stillwellite-type SrBPO5: theory against experiment

Lattice constant c. Calculations give 6.831 Å with hybrid DFT (HSE06). Measurements give 6.816 Å (trigonal) and 6.87 Å (trigonal).

Lattice constant a. Calculations give 6.875 Å with hybrid DFT (HSE06). Experiment gives 6.885 Å (trigonal) and 6.849 Å (diffraction).

Volume. Calculations give 11.6 Å³/atom with DFT (r2SCAN), 11.45 Å³/atom with r2SCAN+rVV10 and 11.66 Å³/atom with hybrid DFT (HSE06). Measurements give 11.75 Å³/atom (diffraction) and 11.54 Å³/atom (diffraction).